Computed values

Compound, Symmetry, measured, Method, Result
L21 TiPd2Al, -, -, LDA, atomic volume 14.3 Å^3/atom
rock-salt ScSb, Fm-3m, -, PBEsol, density of states N(E) averaged over approximately E_F ± 0.2 eV 0.184 states/eV per atom; mean Fermi velocity ⟨v_F⟩ 7.014 10⁵ m/s; Voigt–Reuss–Hill shear modulus 37.16 GPa; Young's modulus (Voigt–Reuss–Hill average) 95.14 GPa; C11 169.0 GPa; C12 23.62 GPa
AgSn3, #139, -, AM05, atomic volume 23.9 Å^3/atom
hcp Y, P63/mmc, volume 33.01 Å³/atom (diffraction), PET-OMAD-S (machine-learned potential), atomic volume 31.3 Å^3/atom
MgTiSe3, #148, -, PBE, bulk modulus B_0 59 GPa
L1₁-ordered PtCu, -, -, revPBE, atomic volume 14.3 Å^3/atom
carborundum, #65, SiC (phase not stated): formation enthalpy -65.3 kJ/mol (298 K), r2SCAN+D3(BJ), E_f 0.26 eV atom⁻¹
TaGeC2, #160, -, PET-OMat-S (machine-learned potential), atomic volume 13.4 Å^3/atom